Q: What does PET-OMat-S+D3(BJ) (machine-learned potential) give for HfZrS2Se2 (Pm, monoclinic) (+1.6% uniaxial strain along [010])?
A: The volume is 23.2 Å³ per atom.

Task: estimate the PET-OMat-S (machine-learned potential) result for NiF2 (P42/mnm, tetragonal) (on the lattice of VF2).
Answer: lowest optical phonon at the zone centre (negative if imaginary) 128.4 cm⁻¹

Task: estimate the PET-OMAD-S+D3(BJ) (machine-learned potential) result for Ga7P4Sb3 (Cm, monoclinic) (Cm order with 33% unlike pairs).
Answer: formation energy -0.20 eV per atom

Task: estimate the DFT-r2SCAN result for PbZnF4 (Cmc21).
Answer: formation energy -2.58 eV per atom

Task: estimate the DFT (LDA) result for CdIn2SiO4 (P-3m1, trigonal) (remark: doubtful: it includes the strain energy of another functional's geometry).
Answer: formation energy -1.37 eV per atom

Task: estimate the RPBE result for LaLuO3 (P21/m, monoclinic) (remark: doubtful).
Answer: hole mass (harmonic mean over directions) 1.401 m_e

Q: What does DFT-r2SCAN give for bct Sn (I4/mmm, tetragonal)?
A: The lattice constant a is 4.026 Å, the lattice constant c is 3.346 Å, the density is 7.267 g/cm³ and the mean distance to the nearest neighbour is 3.302 Å.
Measurements on it find a = 3.182, c = 5.831 Å (diffraction). Measurements on Sn (white, tetragonal, I41/amd) find a density of 7.31 g/cm³ (298 K).

Q: What does PET-OMAD-S (machine-learned potential) give for Cd5S4Se (Cm) (+3% biaxial strain in the (010) plane)?
A: The volume is 26.1 Å³ per atom.

Task: estimate the DFT (LDA) result for AlB2-type NbB2 (P6/mmm, hexagonal) (+2% uniaxial strain along [0001], other dimensions held).
Answer: density of states within about 0.2 eV of the Fermi level 0.353 states/eV per atom and mean Fermi velocity 8.127 10⁵ m/s

Task: estimate the DFT-PBE result for CaTiO2S (P3m1, trigonal).
Answer: density 3.547 g/cm³, mean distance to the nearest neighbour 2.135 Å, lattice constant a 3.594 Å, lattice constant c 6.362 Å and mean distance from the S site to its 9 nearest neighbours 2.785 Å

Q: What does PET-OMat-S+D3(BJ) (machine-learned potential) give for Hf5S8Se2 (P-3m1, trigonal)?
A: The formation energy is -1.63 eV per atom.

Task: estimate the HSE06@PBE result for 3R-MoS2 (R3m, rhombohedral) (at 0.5 GPa).
Answer: calculated smallest direct gap 2.446 eV